cubic IrHfLiGe [F-43m], +1.5% [001]/[110] shear strain by GGA-PBEsol => static dielectric constant 27
orthorhombic CdZn2Te3 [Cmc21] by r2SCAN+D3(BJ)-ATM => static dielectric constant 10
trigonal WSnBaO6 [P312], in the SrSnWO6 lattice by r2SCAN+D3(BJ)-ATM => static dielectric constant 15
orthorhombic SrY2O4 (strontium yttrium oxide) [Pnma] by r²SCAN => static dielectric constant 19 [lab value: static permittivity = 15.4 (polycrystal, microwave measurement at 11 GHz)]
tetragonal NbSrNO2 [P4mm], +4.5% [100]/[001] shear strain by GGA-PBEsol => static dielectric constant 32
monoclinic Al4GaP2N3 [C2] by GGA-PBEsol => static dielectric constant 12
defect stannite zinc indium selenide by r2SCAN+D3(BJ)-ATM => static dielectric constant 10
monoclinic Lu2O3 (lutetia) [C2/m] by GGA-PBEsol => static dielectric constant 34 [lab value: Lu2O3 (Ia-3): static permittivity = 12.9 (293 K, at 0.5 to 1.5 MHz)]
YLuO2H2 [P-4m2], on the lattice of LaYO2H2 by r²SCAN => static dielectric constant 26
KHS [P21/m] by GGA-PBEsol => static dielectric constant 7
tetragonal ZnLiSbO4 [I-4] by GGA-PBEsol => static dielectric constant 7
cubic Y4CaBaO8 [F-43m] by r²SCAN => static dielectric constant 14
TlZnF3 [Pm-3m] by GGA-PBEsol => static dielectric constant 22
monoclinic Ga2S3 [Cc], +1.2% biaxial strain in the (001) plane by r²SCAN => static dielectric constant 9 [lab value: unstrained Ga2S3 (γ, F-43m): static permittivity = 7.5 (298 K, infrared reflectivity)]
cubic AlYF6 [Fm-3m], (001)-plane biaxial strain: +3% by r²SCAN => static dielectric constant 6
tetragonal LiNaTeO4 [I-4] by GGA-PBEsol => static dielectric constant 5